PW91 gives the (100) surface of SrZrO3 (Pnma) (8.7 Å film) a conduction band minimum below the vacuum level of 2.03 eV.
HSEsol predicts that a substitutional Sb impurity at the Si site (Sb$_{\mathrm{Si}}$) in monoclinic LuO$_{7}$ScSi$_{2}$ (C2, #5) (site fraction 1/8) (remark: doubtful) has a calculated widest band gap in the vicinity of the Fermi level of 2.532 eV.
MACE-MPA-0 (machine-learned potential) gives a substitutional Sb impurity at the Zn site (Sb$_{\mathrm{Zn}}$) in monoclinic Cd$_{2}$Te$_{3}$Zn (Cm, #8) (site fraction 1/5) a substitution energy E$_{sub}$ of 1.90 eV.
PET-MAD-S 1.6 (machine-learned potential) gives a neutral H interstitial (H$_{\mathrm{i}}$) in alpha-P$_{2}$Zn$_{3}$ (P-rich limit, 40-atom supercell) a formation energy E$_{f}$ of 0.96 eV.
r²SCAN+D3(BJ) predicts that monoclinic Cl$_{4}$Zr (P2/c, #13) (remark: doubtful) has a volume per atom of 27.3 Å³/atom. In the lab, it shows a volume of 27.82 Å³/atom (diffraction).
HSE predicts that the (001) surface of CsGaS2-mC16 (C2/c) (11.1 Å film) has a calculated E$_{g}$ of 3.68 eV.
TPSS gives a substitutional Ta impurity at the Ti site (Ta$_{\mathrm{Ti}}$) in rock-salt NTi (site fraction 1/16) a mean density of states in a window of roughly ±0.4 eV centred on E$_{F}$ of 0.408 states/eV per atom.
GGA-PBE gives a substitutional Li impurity at the Zn site (Li$_{\mathrm{Zn}}$) in tetragonal O$_{8}$SiSnZn$_{4}$ (I-4, #82) (site fraction 1/8) a total spin magnetic moment of the cell of 1 μB and a largest atomic spin magnetic moment of 0.124 μB.
GGA-PBE predicts that the (100) surface of Mg3Zn2O5 (C2/m) (4.3 Å film) has a conduction band minimum below the vacuum level of 4.08 eV.
r²SCAN predicts that orthorhombic Cd$_{3}$S$_{2}$Se (110) (Cmc2$_{1}$, #36) (film 6.3 angstroms in thickness) has a surface energy per unit area of 0.41 J m⁻².
PBE+D3(BJ) predicts that a sheet of monoclinic S$_{10}$Sn$_{4}$Ti (C2/m, #12) (1-layer) has an energy of cleavage of 0.35 J m⁻².
PET-MAD-S 1.6 (machine-learned potential) gives monoclinic N$_{8}$Si$_{3}$Zr$_{3}$ (Pm, #6) a highest zone-center phonon frequency of the computed cell of 1027 cm⁻¹.
GGA-PBE predicts that a neutral Ti vacancy (V$_{\mathrm{Ti}}$) (next to 2 C and 4 N) in orthorhombic CHf$_{2}$N$_{3}$Ti$_{2}$ (Pmm2, #25) (32-atom supercell) has an avg. 1NN radial relaxation around the defect (+ outward, − inward) of 0.075 Å and a greatest distance moved by any host atom of 0.103 Å.
GGA-PBEsol predicts that a substitutional O impurity at the N site (O$_{\mathrm{N}}$) (site 3 of 8) in monoclinic GeN$_{8}$Si$_{5}$ (Pm, #6) (site fraction 1/16) has a total spin magnetic moment of the cell of 1 μB and a largest atomic spin magnetic moment of 0.116 μB.
GGA-PBE gives the (010) surface of CrFeTe2 (Imm2) (11.4 Å film) a surface energy per unit area of 0.62 J m⁻².
MACE-MPA-0 (machine-learned potential) predicts that the (111) surface of diamond-cubic Ge (Fd-3m) (13.1 Å film, hydrogen-capped) has an excess energy per unit surface area vs. the bulk and free H$_{2}$ molecules of 0.289 J m⁻².
GGA-PBE predicts that a sheet of InSb$_{3}$Te$_{6}$ (remark: doubtful) has a valence band maximum below the vacuum level of 4.74 eV.
HSE06@PBE gives monoclinic CdH$_{2}$I$_{3}$ORb (Cc, #9) a calculated widest band gap in the vicinity of the Fermi level of 3.671 eV and a calculated E$_{gap}$ (HOMO-LUMO) of 3.671 eV.
PET-OMat-S (machine-learned potential) gives orthorhombic HfSi$_{4}$Ti (010) (Amm2, #38) (film 7.2 angstroms in thickness) a surface energy per unit area of 1.84 J m⁻².
r²SCAN gives a substitutional Fe impurity at the Ru site (Fe$_{\mathrm{Ru}}$) in orthorhombic B$_{2}$Ru$_{2}$Th (Fddd, #70) (doped with 25% iron) a mean density of states in a window of roughly ±0.4 eV centred on E$_{F}$ of 0.362 states/eV per atom.
PET-OMAD-S (machine-learned potential) predicts that monoclinic Na$_{2}$S$_{3}$Zn$_{2}$ (010) (P2$_{1}$/c, #14) (film 10.6 angstroms in thickness) has a surface energy per unit area of 0.41 J m⁻².
r²SCAN+D3(BJ) gives monoclinic Nb$_{2}$SSe$_{7}$W$_{2}$ (Pm, #6) a unit-cell edge length a of 5.820 Å, a b lattice parameter of 3.358 Å, a unit-cell parameter c of 12.87 Å and a lattice angle β of the conventional cell of 90.13 °.
r²SCAN+D3(BJ) predicts that GaS (R-3m) has a unit-cell edge length a of 3.587 Å and a unit-cell parameter c of 23.22 Å. In the lab, it shows a = 3.605, c = 23.45 Å (3-layer polytype, powder X-ray diffraction).
GGA-PBEsol gives trigonal Al$_{2}$GaP$_{3}$ (11-20) (P3m1, #156) (film 3.9 angstroms in thickness) a surface energy per unit area of 0.77 J m⁻².